First-principles data

1. AgNi [#221]: HSE06 calculated VBM–CBM gap 0.00 eV
2. W2Nb [Cmmm]: vdW-DF-cx calculated VBM–CBM gap 0.00 eV
3. phenacite-type germanium nitride, -3% biaxial strain parallel to (10-10): r2SCAN calculated VBM–CBM gap 2.87 eV
4. ZnHgO2 [C2/c]: HSE06 calculated VBM–CBM gap 2.48 eV
5. Ca2MgN2 [#12], +0.5% biaxial strain parallel to (001): HSE06 calculated VBM–CBM gap 1.15 eV
6. MgYCuP2 [#156]: LDA (VWN) (remark: doubtful: the gap is so narrow that the bands may be crossed or inverted) calculated VBM–CBM gap 0.13 eV
7. CaLaPd2As2 [#164]: r2SCAN-L calculated VBM–CBM gap 0.00 eV
8. Be4Si3CN8 [C2], -2.4% uniaxial strain along [001]: B3LYP calculated VBM–CBM gap 5.54 eV
9. CrMo3Ru2 [#166], -1.2% biaxial strain parallel to (11-20): HISS calculated VBM–CBM gap 0.00 eV
10. RhCu7 [#225]: rSCAN calculated VBM–CBM gap 0.00 eV
11. Mg2CdZnO4 [#8]: HSE06 calculated VBM–CBM gap 2.97 eV
12. CuCdAlS3 [#8]: DD-r2SCANH+SOC calculated VBM–CBM gap 2.26 eV
13. Ca3GeO [#74], +1.5% biaxial strain parallel to (001): r2SCAN calculated VBM–CBM gap 0.36 eV [expt.: unstrained Ca3GeO (Imma): band gap 0.8 eV (powder, diffuse reflectance)]
14. AlPS2TeSe [#1], 1/1 superlattice: QSGW calculated VBM–CBM gap 2.75 eV
15. NaBiTe2 [#166]: HSE06 calculated VBM–CBM gap 1.57 eV
16. ScTaO4 (scandium tantalate) [#15], -3.6% biaxial strain in (001), no Poisson relaxation: HSE06 calculated VBM–CBM gap 5.46 eV
17. WCo3AlCu [#139]: WC calculated VBM–CBM gap 0.00 eV
18. Sc2GeSe4 [#227]: DSH calculated VBM–CBM gap 1.35 eV
19. half-Heusler HfCoBi [F-43m]: B3PW91 calculated VBM–CBM gap 1.69 eV
20. KY2FeO6 [#148]: HSE06 calculated VBM–CBM gap 2.71 eV
21. Ba3Sb2S4Te2 [#166]: rVV10 calculated VBM–CBM gap 0.51 eV
22. CdLa2PbO6 [#146]: LAK calculated VBM–CBM gap 2.12 eV
23. CdSnGeO2Br2 [#8]: rVV10 calculated VBM–CBM gap 1.97 eV
24. CuZn2Al [#119]: HSE06 calculated VBM–CBM gap 0.00 eV
25. TaIrAuNi [#119]: PBEsol+DMFT calculated VBM–CBM gap 0.00 eV
26. AlSiTe3 [#12]: HSE06 calculated VBM–CBM gap 1.68 eV
27. InAlB2P4 [Pmm2], at 2.5 GPa: GW (G0W0 from HSE06) calculated VBM–CBM gap 1.11 eV
28. V2CP MAX phase [#194]: HISS+SOC calculated VBM–CBM gap 0.00 eV
29. Cs5H3F2 [#12], +1.2% biaxial strain parallel to (001): r2SCAN+D4 calculated VBM–CBM gap 3.26 eV
30. CaBa4Se3S2 [Cm]: r2SCAN-L calculated VBM–CBM gap 2.32 eV
31. SnSi [#8]: HISS calculated VBM–CBM gap 1.08 eV
32. AgCuCdSiSe4 [#82], uniaxially strained by +1.2% along [110]: WC calculated VBM–CBM gap 0.28 eV